Simulation summary

AuAgSb in P4/nmm, Ni substituting for Ag, 1 in 8 by PBEsol -> unit-cell parameter a 4.247 Å, lattice constant c 6.720 Å, average nearest-neighbor distance at the 9-coordinate dopant site 2.730 Å, relative change in volume per atom -2.138 %
monoclinic ZrO2 in P21/c, (010) surface, 10.4 Å film by HSE06 (remark: doubtful: the cell's symmetry or starting geometry may have kept it from a lower structure) -> calculated smallest direct gap 3.078 eV; vs experiment: bulk ZrO2 (monoclinic, P21/c): smallest direct gap = 5.3 eV (electron energy loss spectroscopy)
phenacite-type Ge₃N₄, (0001) face, 4.6 Å thick film by PBE0@PBE -> E_vac − E_VBM 7.29 eV
trigonal S1 Se5 Sn3 in P31m, 2D slab, 2-layer by PBE0@PBE -> calculated smallest direct gap 2.368 eV; vs experiment: bulk S1 Se5 Sn3 (alloy, P-3m1): optical gap = 1.41 eV (300 K, piezoreflectance)
pyrite-type PdAs₂, (001) face, 6.0 Å thick film by PBEsol (remark: doubtful: the gap is so narrow that the bands may be crossed or inverted) -> calculated E_g 0.11 eV
zinc-blende SnC in F-43m by PBE -> max. Γ phonon freq. (computed cell) 614.3 cm^-1
SnSi3C4 in R3m, (11-20) surface, 6.4 Å film by HSEsol -> calculated smallest direct gap 1.439 eV
fluorite-type NbH₂, neutral point defect V_H, 24-atom simulation cell, Nb-rich chemical potentials by r2SCAN (remark: doubtful: it includes the strain energy of another functional's geometry) -> ΔE_f -0.07 eV
rhombohedral Sb1 Sc1 Se1 Te2 in R3m by PET-OMAD-S (machine-learned potential) (remark: doubtful: it includes the strain energy of another functional's geometry) -> formation enthalpy -0.76 eV atom⁻¹
chalcopyrite ZnGeP₂ in I-42d by PBE -> formation enthalpy -0.23 eV atom⁻¹; vs experiment: formation enthalpy = -96.7 kJ/mol
rhombohedral Cs2 O1 in R-3m, (11-20) face, 8.5 Å thick film by PBE -> E_surf 0.12 J/m²
ZrCuSiP in P4/nmm, (100) surface, 7.1 Å film by PBEsol -> density of states within about 0.2 eV of the Fermi energy 0.481 states/eV per atom
triclinic ordered Ge₀.₃Si₀.₇ in P1, neutral point defect V_Ge (site 3 of 3), 30-atom simulation cell, Ge-rich chemical potentials by PBE (remark: doubtful) -> ΔE_f 3.42 eV
demicheleite-(I) (BiSI), neutral point defect Bi_S, 24-atom supercell by PBE+D3(BJ) -> M_tot per cell 1 μB, max. atomic spin moment m_s 0.115 μB
cubic Co1 Mn1 in Pm-3m by PBEsol -> net spin moment 2.00 Bohr magnetons per atom
cubic Ba1 O6 Sn1 Sr1 Ti1 in F-43m by PBE+U (remark: doubtful) -> hole effective mass m_h* harmonically averaged over directions 1.112 m₀
orthorhombic Si4 Ta1 Ti1 in F222 by r²SCAN+rVV10 -> density of states within about 0.4 eV of the Fermi energy 0.258 states/eV per atom
GaAlO3 in R3c, (11-20) surface, 7.4 Å film by PBE -> E_vac − E_VBM 7.04 eV
S2 Si1, thin (110)-oriented layer, thickness: approx. 14 Å by r2SCAN -> E_vac − E_VBM 7.06 eV
Ti2HfCN2 in P3m1, W substituting for Hf, 1 in 4 by vdW-DF2 -> density of states within about 0.4 eV of the Fermi energy 0.390 states/eV per atom
rhombohedral Ga1 Ge2 Te2 Tl1 in R3m, 2D slab, thickness 1 layer by PBE+D3(BJ) -> formation enthalpy -0.01 eV atom⁻¹
wurtzite GaN, (10-10) face, 5.6 Å thick film by PET-MAD-S 1.6+D3(BJ) (machine-learned potential) -> E_surf 1.92 J/m²
rhombohedral Sb2 Te3 in R-3m by PBE+D3(BJ) -> formation enthalpy -0.13 eV atom⁻¹; vs experiment: formation enthalpy = -56.5 kJ/mol, or -0.117 eV/atom (rhombohedral, 298 K)
tetragonal Ag4 Na4 S1 Se1 Te2 in I4mm, point defect Mn_Ag, site fraction 1/8 by HSE06 (remark: doubtful: the moment doesn't fit the electron count, so bands are partly filled on this k-mesh) -> calculated widest DOS gap near the Fermi level E_F 0.865 eV, calculated energy gap between occupied and unoccupied states 0.000 eV, M_tot per cell 4.75 μB, max. atomic spin moment m_s 4.343 μB